Computed values

When CrSb2 [Pnnm] is calculated with PBE, the magnetic moment is 0.00 μ_B/atom. Measurements on CrSb2 (I4/mcm) find a saturation moment per atom of 0.4 μB (saturation moment). When I2 S2 V1 [#2] is calculated with r²SCAN+rVV10, the magnetic moment is 0.00 μ_B/atom. When Hf2IrAl3 [P63/mmc] is calculated with r2SCAN, the magnetic moment is 0.20 μ_B/atom. When Mg1 O7 V6 [#160] is calculated with r²SCAN+U, the magnetic moment is 0.00 μ_B/atom.